orthorhombic Sc2ZrO5 in Cmcm, no. 63 was studied in r²SCAN, where its cell volume per atom equals 14 Å³ per atom.
tetragonal ErMo3 in P4/nmm, no. 129 was studied in r²SCAN, where its cell volume per atom equals 19 Å³ per atom.
Within r²SCAN, orthorhombic Y4MnN5 in Immm, no. 71 is found to have a cell volume per atom of 14 Å³ per atom.
Within r²SCAN+U, monoclinic ScTi3O6 in C2/m, no. 12 is found to have a cell volume per atom of 12 Å³ per atom.
Within r²SCAN+U, NaV2O5 in Pmmn is found to have a cell volume per atom of 12 Å³ per atom. Measurements on it find a volume of 12.25 Å³/atom (295 K, diffraction).
Within r²SCAN, AlB2-type NbB2 in P6/mmm is found to have a cell volume per atom of 9 Å³ per atom.
Within r²SCAN+U, SrCaFe(PO4)2 in P-1 is found to have a cell volume per atom of 13 Å³ per atom.
B1 LiBr was studied in r²SCAN, where its cell volume per atom equals 21 Å³ per atom. Experiment gives it a volume of 20.81 Å³/atom (diffraction).
Within r²SCAN+rVV10, rhombohedral Ni6AlP2Se4 in R3m, no. 160 is found to have a cell volume per atom of 15 Å³ per atom.
Within r²SCAN+rVV10, senarmontite (Sb2O3) is found to have a cell volume per atom of 17 Å³ per atom. Experimentally, Sb2O3 (Fd-3m) has a volume of 17.34 Å³/atom (diffraction).
Within r²SCAN, orthorhombic Sc2VON2 in Immm, no. 71 is found to have a cell volume per atom of 11 Å³ per atom.
hexagonal LiZr2S3 in P6_3/mmc, no. 194 was studied in r²SCAN, where its cell volume per atom equals 18 Å³ per atom.